Calculated properties

rVV10 run on Sn4Ge2Se3Te3 (P2/m) finished: ΔHf = -0.29 eV/atom
B3LYP run on hexagonal InN finished: calculated direct band gap = 1.141 eV; vs experiment: band gap = 0.69 eV (wurtzite, 0 K)
DFT (PBEsol) run on rhombohedral NaNbO₃ (#161) finished: static k value = 53.4; vs experiment: NaNbO3 (perovskite, Pbcm): static permittivity = 350
DFT (PBEsol) run on rock-salt HgTe (#225), initial structure: rock salt finished: B0 = 60 GPa; vs experiment: HgTe (zincblende, F-43m): bulk modulus = 43 GPa
WC run on Pb₃Hf₂O₇ (#139) finished: electron effective mass m* = 0.38 m₀
DFT (PBE) run on Zr₄Se₃S (#221) (remark: without LO-TO splitting) finished: top zone-centre optical mode = 224 cm^-1
PET-MAD-S 1.6 (machine-learned potential) run on Ag₂PbO₂ (#15), ε_[100] = -3%, uniaxial finished: V/N = 17.6 Å^3/atom; vs experiment: unstrained Ag2PbO2 (C2/c): volume = 17.30 Å³/atom (diffraction)
DFT-LDA run on FePtPdNi (#47), ε_[010] = +1%, uniaxial finished: net spin moment = 1.15 μ_B/atom
PBE+D3 run on AlBN2 (P-6m2) finished: electron effective mass m* = 0.81 m₀
DFT (PBEsol) run on FeCoB₂ (#31), +1% (001) biaxial strain finished: density of states within about 0.2 eV of the Fermi energy = 0.627 states/eV per atom, spin polarisation of the electronic states near the Fermi level = -67.74 %, largest on-site spin moment = 1.159 Bohr magnetons, energy relative to the unstrained structure = 2.148 meV per atom, half-trace of the in-plane stress tensor (compression negative) = 5.075 GPa
LDA+U run on FeOCl (#13), ε_[100] = -1.5%, uniaxial (remark: doubtful: it includes the strain energy of another functional's geometry) finished: energy relative to the unstrained structure = -7.344 meV per atom
DFT (PBEsol) run on Cs3ErBr6 (Fm-3m) finished: ΔHf = -1.89 eV/atom
DFT-LDA run on zinc-blende BP finished: V/N = 11.5 Å^3/atom; vs experiment: volume = 11.77 Å³/atom (diffraction)
DFT (PBE) run on Ga₃Al₃P₄As₂ (#25) finished: directional harmonic mean hole mass ⟨1/mh*⟩⁻¹ = 0.231 m₀
DFT-LDA run on WNbSe2Te2 (P-6m2) (remark: doubtful: it includes the strain energy of another functional's geometry) finished: ΔHf = -0.50 eV/atom
r2SCAN meta-GGA run on La₂Tl (#194) finished: V/N = 32.7 Å^3/atom
PET-OMat-S (machine-learned potential) run on BaHg₂As₂ (#139) finished: ΔHf = -0.40 eV/atom
MACE-MPA-0 (machine-learned potential) run on In₅GaAlN₇ (#160), biaxially strained by +2.4% in the (0001) plane, cell otherwise fixed finished: energy relative to the unstrained structure = 14.46 meV per atom, half-trace of the in-plane stress tensor (compression negative) = 6.239 GPa
GFN1-xTB (tight binding) run on Si2CGe (P3m1), -1% biaxial strain in the (10-10) plane finished: density of states within about 0.2 eV of the Fermi energy = 0.048 states/eV per atom, energy relative to the unstrained structure = 2.532 meV per atom, half-trace of the in-plane stress tensor (compression negative) = -2.507 GPa
MACE-MPA-0 (machine-learned potential) run on SnSi₁₁ (#8) (remark: without LO-TO splitting) finished: top zone-centre optical mode = 438 cm^-1
LDA (VWN) run on MoReP₂Br₂ (#187) finished: density of states within about 0.2 eV of the Fermi energy = 0.629 states/eV per atom
PW91 run on W3Ta5 (P2/m) finished: density of states within about 0.2 eV of the Fermi energy = 0.788 states/eV per atom
DFT (PBE) run on delafossite AgTaN₂ (#166), -1% (0001) biaxial strain finished: V/N = 13.5 Å^3/atom
PBE+D3 run on ZnSn₃ (#194) (remark: doubtful: the k-mesh, or the interpolation on it, may be too coarse) finished: density of states within about 0.2 eV of the Fermi energy = 0.472 states/eV per atom